Ir2CuZn4 [Cmmm] / r²SCAN+SOC / density of states within about 0.2 eV of the Fermi level: 0.252 states/eV per atom
CaRuIrAs2 [I-4m2] / DFT (r2SCAN) / density of states within about 0.2 eV of the Fermi level: 0.350 states/eV per atom / Drude plasma energy (mean over directions): 3.942 eV / Drude plasma energy (in the basal plane): 3.895 eV / Drude plasma energy (along c): 4.034 eV / resistivity times mean free path, ρλ (mean over directions): 17.98 10⁻¹⁶ Ω m² / resistivity times mean free path, ρλ (in the basal plane): 19.15 10⁻¹⁶ Ω m²
ZrTiSe4 [P2/m], -1.5% biaxial strain in the (100) plane / optB88-vdW / density of states within about 0.2 eV of the Fermi level: 0.223 states/eV per atom
orthorhombic La₂NiGa₃ intermetallic [Pmm2, no. 25] / HSEsol / density of states within about 0.2 eV of the Fermi level: 0.509 states/eV per atom
monoclinic Sr₂ZnCd₃Sn₂Si₂ [C2, no. 5], on the lattice of Sr2ZnCd3Ge2Si2 / DFT (LDA) / density of states within about 0.2 eV of the Fermi level: 0.234 states/eV per atom
orthorhombic tantalum molybdenum nitride TaMo₂N₃ [Amm2, no. 38] / optB88-vdW / density of states within about 0.2 eV of the Fermi level: 0.529 states/eV per atom
Al2PSb [C2/m], on the lattice of Ga2PSb / hybrid DFT (HSE06) / density of states within about 0.2 eV of the Fermi level: 0.308 states/eV per atom / mean Fermi velocity: 10.46 10⁵ m/s
monoclinic Mo₃Ir intermetallic [P2/m, no. 10] / AM05 / density of states within about 0.2 eV of the Fermi level: 0.985 states/eV per atom / mean Fermi velocity: 4.024 10⁵ m/s
tetragonal Ir₆SiGe [I4̄2m, no. 121], +2.25% uniaxial strain along [001], other dimensions held / DFT (r2SCAN) / density of states within about 0.2 eV of the Fermi level: 0.554 states/eV per atom / energy relative to the unstrained cell: 11.01 meV/atom / uniaxial stress, positive in tension: 10.81 GPa
trigonal hafnium titanium oxide Hf₂Ti₂O [P3̄m1, no. 164], on the lattice of Hf2Zr2O / DFT (LDA) / density of states within about 0.2 eV of the Fermi level: 0.952 states/eV per atom
tetragonal Hf₃Ru₂Au intermetallic [P4/mmm, no. 123], on the lattice of Hf3Ru2Cu / DFT (r2SCAN) / density of states within about 0.2 eV of the Fermi level: 0.410 states/eV per atom
monoclinic tantalum selenide Ta₂Se₃ [P2₁/m, no. 11], -1.2% biaxial strain in the (100) plane / HSE12s+SOC / density of states within about 0.2 eV of the Fermi level: 0.280 states/eV per atom
Li4Al3 [Immm] / DFT (PBEsol) / density of states within about 0.2 eV of the Fermi level: 0.332 states/eV per atom
MgScIrPt [F-43m] / DFT (LDA) (remark: doubtful) / density of states within about 0.2 eV of the Fermi level: 0.316 states/eV per atom
YAuGa [P63/mmc] / DFT (PBEsol) / density of states within about 0.2 eV of the Fermi level: 0.452 states/eV per atom / shear modulus (Hill average): 53.63 GPa / Young's modulus (Hill average): 136.2 GPa / Poisson's ratio (Hill average): 0.270 / longitudinal speed of sound in a polycrystal: 4.174 km/s / transverse speed of sound in a polycrystal: 2.343 km/s
tetragonal Ti₂HfZn intermetallic [I4/mmm, no. 139], on the lattice of Ti2NbZn / r²SCAN+SOC / density of states within about 0.2 eV of the Fermi level: 0.755 states/eV per atom / mean Fermi velocity: 2.340 10⁵ m/s
tetragonal hafnium zirconium ruthenium antimonide HfZrRu₂Sb₂ [P4̄m2, no. 115] / vdW-DF3-opt1 / density of states within about 0.2 eV of the Fermi level: 1.314 states/eV per atom
rhombohedral BaIr intermetallic [R3̄m, no. 166], at 8 GPa / hybrid DFT (HSE06) / density of states within about 0.2 eV of the Fermi level: 0.418 states/eV per atom / largest spin moment on one atom: 0.082 μB
LaNiAs [I41md], on the lattice of LaPtAs / rev-vdW-DF2 / density of states within about 0.2 eV of the Fermi level: 0.587 states/eV per atom
YPt2Zn [P4/mmm] / MS2 / density of states within about 0.2 eV of the Fermi level: 0.417 states/eV per atom / mean Fermi velocity: 6.583 10⁵ m/s
cubic silver rhodium copper silicide AgRhCuSi [F4̄3m, no. 216] / DFT (LDA) / density of states within about 0.2 eV of the Fermi level: 0.450 states/eV per atom / mean Fermi velocity: 7.278 10⁵ m/s
hexagonal Ti₆InSn₂ intermetallic [P6̄2m, no. 189] / AM05 / density of states within about 0.2 eV of the Fermi level: 0.839 states/eV per atom
trigonal SnWSSe₃ [P3m1, no. 156], on the lattice of TiWSSe3 / rev-vdW-DF2 / density of states within about 0.2 eV of the Fermi level: 0.364 states/eV per atom
tetragonal NbRuCo₂ intermetallic [P4/mmm, no. 123], +3% shear strain between [001] and [110] / DFT (LDA) / density of states within about 0.2 eV of the Fermi level: 1.023 states/eV per atom / mean Fermi velocity: 3.375 10⁵ m/s / energy relative to the unstrained cell: 6.511 meV/atom / shear stress: 5.704 GPa
cubic PdCuZnAl intermetallic [F4̄3m, no. 216] / DFT (PBEsol) / density of states within about 0.2 eV of the Fermi level: 0.273 states/eV per atom / mean Fermi velocity: 11.65 10⁵ m/s / shear modulus (Hill average): 38.03 GPa / Young's modulus (Hill average): 105.3 GPa / elastic constant C11: 164.3 GPa / elastic constant C12: 146.2 GPa
γ′-Ni3Al [Pm-3m], +3.6% biaxial strain in the (110) plane / hybrid DFT (HSE06) / density of states within about 0.2 eV of the Fermi level: 0.248 states/eV per atom / spin polarisation near the Fermi level: 17.74 % / largest spin moment on one atom: 0.580 μB / energy relative to the unstrained cell: 30.57 meV/atom / mean in-plane stress, positive in tension: 11.35 GPa; vs observed: unstrained Ni3Al (cubic Cu3Au type (L1_2), Pm-3m): ordered moment = 0.075 μB (for Ni, magnetisation)
monoclinic Ru₂Ti₂CN [Pm, no. 6] / DFT (LDA) / density of states within about 0.2 eV of the Fermi level: 0.706 states/eV per atom
rhombohedral Hf₂GaAl₃ intermetallic [R3̄m, no. 166] / DFT (PBEsol) / density of states within about 0.2 eV of the Fermi level: 0.347 states/eV per atom / shear modulus (Hill average): 95.65 GPa / Young's modulus (Hill average): 228.8 GPa / elastic constant C11: 251.1 GPa / elastic constant C12: 61.05 GPa / elastic constant C13: 63.34 GPa
rhombohedral indium tin oxide InSnO₂ [R3̄m, no. 166] / hybrid DFT (HSE06) / density of states within about 0.2 eV of the Fermi level: 0.118 states/eV per atom
tetragonal cerium iron germanide CeFeGe₃ [I4mm, no. 107] / DFT (LDA) (remark: doubtful: the average over energy may be far from the value at the Fermi level itself, and can even change the other way) / density of states within about 0.2 eV of the Fermi level: 1.214 states/eV per atom
orthorhombic In₄N₂AsSb [Pmm2, no. 25] / r²SCAN+rVV10 / density of states within about 0.2 eV of the Fermi level: 0.146 states/eV per atom
tetragonal V₅Cr intermetallic [P4/mmm, no. 123] / DFT (PBEsol) / density of states within about 0.2 eV of the Fermi level: 1.472 states/eV per atom